CdAl2Se2S2 (C2)
functional: GGA-PBEsol
V/N: 23.6 Å³ per atom

Ca2RuPd (Fm-3m), (331) facet
functional: r2SCAN+rVV10
surface energy per unit area: 0.97 J/m²

Sr3Zr2O7 (I4/mmm)
functional: HSE
computed minimum direct energy gap: 5.03 eV

Li2PbZnO4 (I-4)
functional: HSE
computed band gap: 2.42 eV

OV⁰ in 3C-SiC with cap Sn+Sn+Sn at (+0.8, +0.8, −1.5)% strain
functional: ΔSCF r2SCAN
ZPL position: 0.9377 eV

Mn5Si3-type Nb5Si3
functional: r²SCAN
total magnetic moment per atom: 0.00 μB/atom

AcIr4B4 (I4/m)
functional: r²SCAN
computed band gap: 0.00 eV

Si PKA in Si (ε = +2%)
functional: PBEsol Born-Oppenheimer dynamics
threshold displacement energy: 8.02 eV

Ba2Ag2O3 (C2/m)
functional: r²SCAN
mass density: 5.62 g/cm3
energy above the convex hull of competing phases: 96 meV per atom
atomization energy per atom: 4.28 eV/atom

Na2PtH6 (P6_3mc)
functional: r²SCAN
mass density: 4.27 g/cm3
atomization energy per atom: 2.84 eV/atom

LaPt3 (Pm-3m), (221) surface
functional: GGA-PBE
workfunction: 3.95 eV

Al4GeAs2I2 (C222_1)
functional: HSE06+D3
V/N: 26.7 Å³ per atom

cubic CsHgCl3 (Pm-3m)
functional: HSE06+D3
V/N: 29.3 Å³ per atom
expt.: volume = 32.20 Å³/atom (diffraction)

IrCu4Ga (Cmmm), (010) facet
functional: RPBE
dissociative chemisorption energy of CH4 with fragments on neighbouring sites at the RPBE level: 0.22 eV

LaEuN2 (R-3m)
functional: r²SCAN
largest atom-resolved magnetic moment: 6.24 μ_B
magnetization: 1.01 T
unsigned degree of spin polarisation at E_F: 100 %
ferromagnetic stabilization energy relative to the lowest competing magnetic order: 9 meV per magnetic atom

SnO2 (C2/m)
functional: r²SCAN
V/N: 12.8 Å³ per atom
expt.: SnO2 (P42/mnm): volume = 11.91 Å³/atom (diffraction)

SrOsO5 (Pbcm)
functional: r2SCAN+rVV10
V/N: 14.3 Å³ per atom

MoC electrode on a bilayer dielectric of 1.8-nm-thick HfO2 and 0.5-nm-thick SiO2 with 2 nitrogen atom(s) in the oxygen plane
functional: PBE
V_GS(th): 0.0877 V
log₁₀ J_g: -1.79 A/cm²
channel carrier density n_s: 11.6 10¹²/cm²
effective work function of the gate electrode (Φ_m,eff): 4.28 eV
interfacial separation energy: 4.66 J/m²

Sb solute in Cu under −1.5 GPa at T = 330 °C
functional: PBEsol barriers and modes in the five-frequency model
remark: positive pressure is hydrostatic tension
log10 of the impurity diffusion coefficient in cm² s⁻¹: -17.01

La2SbCl2 (P-3m1)
functional: vdW-DF3-opt2
ΔH_f: -1.94 eV/atom

HgAs2O6 (P-31m), (10-11) facet
functional: r2SCAN+rVV10
surface energy per unit area: 0.98 J/m²

ZrNiP (P63/mmc), (10-12) surface
functional: PET-MAD
NH3 dissociation TS energy from a machine-learning potential on structures it optimized: -0.49 eV
MLIP molecular adsorption energy of NH3 (MLIP-relaxed structures): -1.27 eV
E_ads(dissociated NH3, adjacent fragments, MLIP//MLIP): -2.65 eV

Zr2CuGe4 (Cmcm)
functional: r²SCAN
total magnetic moment per atom: 0.00 μB/atom

D011 NiAl3
functional: r²SCAN
ΔH_f: -0.41 eV/atom
expt.: formation enthalpy = -150.62 kJ/mol (298 K)

Ti2Ir (I4/mmm), (103) surface
functional: GGA-PBE
surface energy per unit area: 2.14 J/m²

KIr2SiB (I4mm)
functional: r²SCAN
computed band gap: 0.00 eV

Au5Sn (P-62m), (11-20) facet
functional: r²SCAN
surface energy per unit area: 0.63 J/m²

HgMoO4 (C2/c), neutral vacancy on the O sublattice (V_O)
functional: r²SCAN
vacancy-induced change in total magnetic moment: 0.00 μ_B

NaIr2P2 (I4/mmm)
functional: r²SCAN
V/N: 18.3 Å³ per atom

4H polytype of SiC containing 10^20.08 Al dopant atoms/cm³ after growth at 2030 °C in a 10^−1 bar hydrogen ambient with anion share 1
functional: HSE06 defect energies in mass action
remark: hydrogen from H2 or its compound with the anion, whichever gives it the lower chemical potential
log₁₀(p/cm⁻³): 19.03
decimal logarithm of the compensation charge density in cm⁻³: 17.03
supersaturation in energy terms: -0.0296 eV

tetragonal MoSi2, (101) facet
functional: GGA-PBE
workfunction: 4.98 eV
expt.: MoSi2 (I4/mmm): work function = 4.73 eV

LiPtAl2 (Fm-3m), (110) facet
functional: r²SCAN
workfunction: 3.73 eV